Crystal	Symmetry	Case	Method	Remark	Result	experiment
zinc silicon nitride (112̄0) surface	P3m1	t_film = 4.6 Å	PBEsol+D3(BJ)	-	ionization potential 5.61 eV	-
indium(III) arsenide	-	(110)-oriented slab, ≈9 Å thick, As → N substitution at the outermost As sites	GGA-PBEsol	-	electron affinity 4.69 eV	-
MgAl	P2/m	-	LDA	-	electronic density of states near the Fermi level (within about 0.4 eV) 0.433 states/eV per atom	-
BaZnF4	Cmc21	-	r²SCAN+D3(BJ)-ATM	-	volume 14.7 A^3/atom	volume = 14.85 Å³/atom (295 K, diffraction)
rhombohedral graphite (carbon)	R3̄m	-	rev-vdW-DF2	-	volume 8.7 A^3/atom	volume = 8.74 Å³/atom (diffraction)
Li₂MgSi	P4̄3m	neutral Mg-site vacancy (next to 8 Li, 2 Mg and 4 Si), supercell size: 32 atoms, reference: pure elements	PET-OMAD-S (machine-learned potential)	-	E_form 0.56 eV	-
FeCo4Pd	Cm	-	EAM (force field)	-	volume 11.9 A^3/atom	-
Pt₃Ni₅Si₈	Cm	neutral Ni-site vacancy (site 4 of 4), 32 atoms per supercell	LDA	-	electronic density of states near the Fermi level (within about 0.4 eV) 0.301 states/eV per atom	-
Ga₄AlPAs₄	I4̄m2	-	GGA-PBEsol	without LO-TO splitting	ω_max(Γ) 385 cm-1	-
Ga₂SbBi (110) surface	I4̄2d	t_film = 8.9 Å	HSE	-	ionization potential 4.56 eV	-
NiCuAl (112̄0) surface	P3m1	t_film = 6.7 Å	GGA-PBE	-	electronic density of states near the Fermi level (within about 0.2 eV) 0.639 states/eV per atom	-
NiAl2O4	Fd-3m	Sb substituting for Ni, 1 in 4	HSE	-	cell spin magnetic moment 5 Bohr magnetons; largest local magnetic moment (spin contribution) 1.611 Bohr magnetons	-
Y2GeSiO7	Cm	Cl substituting for O (site 1 of 5), 1 in 21	HSE06@PBE	-	calculated energy separation between the highest filled and lowest empty states 1.768 eV; cell spin magnetic moment 1 Bohr magnetons; largest local magnetic moment (spin contribution) 0.192 Bohr magnetons	-
NaLiAl₂O₄ (010) surface	C2/m	t_film = 4.3 Å	HSE06@PBE	-	ionization potential 6.26 eV	-
HfTiSi2	P21/m	(010) surface, 5.5 Å film	AM05	-	electronic density of states near the Fermi level (within about 0.2 eV) 0.543 states/eV per atom	-
LaYH₂O₄	Pm	-	GGA-PBEsol	-	cell parameter a 4.341 angstrom; unit-cell parameter b 3.742 angstrom; lattice parameter c 6.159 angstrom	-